A random alloy of La2NiPt0.5Mn0.5O6 in P21/c was studied in r2SCAN+U, where its volume equals 12.1 Å³/atom.
Within r2SCAN+rVV10, RhVTe4 in Cm is found to have a volume of 25.1 Å³/atom.
MgF2 in Pbcn was studied in r²SCAN, where its volume equals 10.7 Å³/atom. When MgF2 (P42/mnm) is measured, the volume is 10.73 Å³/atom (diffraction).
monoclinic CaV<sub>2</sub>O<sub>6</sub> in C2/m, No. 12 was studied in r²SCAN, where its volume equals 14.2 Å³/atom.
Within r²SCAN, CdZnS2 in P-4m2 is found to have a volume of 22.3 Å³/atom.
Within r²SCAN, Nb2B3 in Cmcm is found to have a volume of 10.1 Å³/atom.
Within r2SCAN+rVV10, a random alloy of AgInSe<sub>0.5</sub>S<sub>1.5</sub> in I-42d, No. 122 is found to have a volume of 25.0 Å³/atom.
Within r²SCAN, a random alloy of SrZr<sub>0.125</sub>Sn<sub>0.875</sub>O<sub>3</sub> in Pnma, No. 62 is found to have a volume of 13.3 Å³/atom.
skutterudite IrP<sub>3</sub> in Im-3, No. 204 was studied in r²SCAN, where its volume equals 16.3 Å³/atom.
rock-salt MgO was studied in r²SCAN, where its volume equals 9.3 Å³/atom. Measurements on it find a volume of 9.33 Å³/atom (diffraction).
Within r²SCAN, pekovite (SrSi<sub>2</sub>B<sub>2</sub>O<sub>8</sub>) is found to have a volume of 11.1 Å³/atom. In the lab, it shows a volume of 11.08 Å³/atom (diffraction).
Within r²SCAN, a random alloy of Ga<sub>1.917</sub>Rh<sub>0.083</sub>Se<sub>3</sub> in Cc, No. 9 is found to have a volume of 25.1 Å³/atom.
Within r²SCAN, indium beta-alumina (InAl<sub>11</sub>O<sub>17</sub>) is found to have a volume of 10.7 Å³/atom.
Within r²SCAN, a random alloy of Au0.5Fe0.5 in Im-3m (remark: The cell didn't keep the structure that is given, since it was strained by 21%, so its values are those of a distorted form) is found to have a volume of 15.1 Å³/atom.
A random alloy of Lu<sub>0.75</sub>Y<sub>0.25</sub>NiO<sub>3</sub> in P2<sub>1</sub>/c, No. 14 was studied in r2SCAN+U, where its volume equals 10.4 Å³/atom.
monoclinic In<sub>7</sub>GaO<sub>12</sub> in C2/c, No. 15 was studied in r²SCAN, where its volume equals 12.7 Å³/atom.
A random alloy of Cu3As0.25Fe0.75S4 in I-42m was studied in r²SCAN, where its volume equals 17.8 Å³/atom.
Within r²SCAN, a random alloy of W<sub>0.5</sub>Fe<sub>1.5</sub>B in I4/mcm, No. 140 is found to have a volume of 10.1 Å³/atom.
cubic In<sub>4</sub>As<sub>3</sub>P in P-43m, No. 215 was studied in r2SCAN+rVV10, where its volume equals 27.4 Å³/atom.
B2 InTe was studied in r2SCAN+rVV10, where its volume equals 28.1 Å³/atom. As measured, InTe (Fm-3m) has a volume of 29.22 Å³/atom (diffraction).
Within r²SCAN, a random alloy of Mg<sub>0.367</sub>Zn<sub>0.633</sub>SiAs<sub>2</sub> in I-42d, No. 122 is found to have a volume of 22.2 Å³/atom.
Within r²SCAN, a random alloy of MgGe0.25Si0.75As2 in I-42d is found to have a volume of 23.7 Å³/atom.
Within r²SCAN, Dy2CuB8O16 in P21/c is found to have a volume of 9.8 Å³/atom. When it is measured, the volume is 9.87 Å³/atom (diffraction).
Within r2SCAN+rVV10, trigonal Bi<sub>4</sub>InTe<sub>7</sub> in P-3m1, No. 164 is found to have a volume of 34.0 Å³/atom.